Computed values

With PBEsol+D3(BJ), we obtain for w-BN (space group P63mc) an average volume per atom of 5.8 Å3/atom. Measurements on BN (F-43m) find a volume of 5.91 Å³/atom (diffraction).
Calculations on alpha-TiNBr (space group Pmmn) (+0.75% biaxial strain in the (001) plane) with DFT-LDA yield a lowest ω_opt(Γ) (< 0 if imaginary) of 75.27 cm⁻¹.
With GGA-PBE, we obtain for HfWO5 (space group I4mm) (at 5 GPa) an average volume per atom of 18.8 Å3/atom.
With LAK, we obtain for Mg10TlGa (space group C2, No. 5) ((001) biaxial strain, ε = -4.5%) an average volume per atom of 21.3 Å3/atom.